DFT results

crystal	space group	case	functional	remark	electron affinity [eV]	experiment
tetragonal ZrO2(100) slab	-	7.2 Å thick film	TPSS	-	2.20	ZrO2 (phase not stated): electron affinity 2.4 eV
Bi2Te3 (bismuth telluride)	R-3m	nanosheet, 3-layer slab	PBE+D3(BJ)	-	4.46	Bi2Te3 (R-3m): electron affinity 5.2 eV
wurtzite AlP	P63mc	(10-10) surface, 13.4 Å film	DFT (PBEsol)	-	4.00	-
ReAg2Cl6 (rhenium silver chloride)	R-3	nanosheet, layer count 1	r²SCAN+rVV10	-	5.28	-
InGaAlSb3	Imm2	(100) surface, 8.9 Å film	PBE+D3	-	3.74	-
MoSSe	P3m1	nanosheet, layer count 1	HSE06 hybrid DFT	doubtful	3.42	-
Al3PAs2	Cc	(010) surface, 6.0 Å film	HSE06@PBE	-	4.91	-
zinc-blende ZnSe	F-43m	(110) surface, 8.0 Å film	DFT (PBEsol)	-	3.80	electron affinity 4.12 eV ((110) face, photoemission ionisation energy minus band gap)
MoSeTe	P6_3mc	nanosheet, 2-layer slab	DFT-LDA	doubtful	3.69	-
WSSe	-	neutral S on the W site (S_W) in a sheet, supercell size: 36 atoms	HSE06@PBE	doubtful	4.08	-
Sn3S2Se4	R3	nanosheet, layer count 1	HSE06@PBE	doubtful	5.07	-
GaSe (gallium selenide)	P-6m2	nanosheet, layer count 1	PBE+D3(BJ)	-	3.80	GaSe (phase not stated): electron affinity 3.35 eV
MgCdCl2Br2	Cm	sheet, 3 layers	r²SCAN+rVV10	doubtful	3.54	-
Hg2P3Cl(001) slab	C2/c	11.2 Å thick film	HSE06@PBE	-	4.86	-
MgIn2Se4 (magnesium indium selenide)	R-3m	nanosheet, layer count 1	DFT (PBE)	-	4.36	-
AlB2N3(100) slab	I-4m2	5.4 Å thick film	PBEsol+D3	-	3.80	-
WMo2S4Se2	-	nanosheet	DFT (PBEsol)	-	3.92	-
2H-SiC(10-10) slab	P6_3mc	slab thickness 10.7 Å, H-passivated	r2SCAN meta-GGA	-	2.00	-
Ba2SnO4 (barium tin oxide)	-	(001) slab, ~13 Å thick, outermost Ba replaced by Pb	HSE06@PBE	-	2.53	-
ordered PbS0.5Se0.5(11-20) slab	R-3m	4.3 Å thick film	DFT-LDA	-	3.36	-
β-Si3N4(0001) slab	-	5.8 Å thick film	DFT (PBEsol)	-	3.94	Si3N4 (amorphous): electron affinity 2.1 eV
rhombohedral LaGaO3(11-20) slab	-	11.2 Å thick film	RPBE	-	3.17	-
cubic Ag2O(111) slab	Pn-3m	10.9 Å thick film	LAK	-	4.50	-
InAlPAs	R3m	(11-20) surface, 12.4 Å film	DFT (PBE)	-	4.03	-
rhombohedral MoS2	-	nanosheet, 2-layer slab	PBE+D3(BJ)	doubtful	4.11	MoS2 (P63/mmc): electron affinity 4 eV
orthorhombic tridymite (SiO2)	C222_1	(110) surface plane, 13.2 Å thick film	DFT (PBE)	-	4.94	SiO2 (amorphous): electron affinity 0.9 eV (298 K)
ordered W0.5Mo0.5S2	C2/m	nanosheet, 2-layer slab	r²SCAN+rVV10	-	4.20	-
ordered Sn0.25Si0.75(11-20) slab	P3m1	slab thickness 4.0 Å, H-passivated	r2SCAN meta-GGA	-	2.64	-
SrCd2P2 (strontium cadmium phosphide)	-	(0001) slab, thickness ≈ 15 Å, indices referred to the ordered cell	DFT (PBE)	-	3.49	-
ordered W0.5Mo0.5O3	Pm	nanosheet, 2-layer slab	r2SCAN meta-GGA	doubtful	8.11	-
CuInTe2	P3m1	(11-20) surface, 8.8 Å film	HSE06 hybrid DFT	-	4.15	-
Ga3PAsSb	P3m1	(11-20) surface, 8.1 Å film	DFT (PBEsol)	-	4.08	-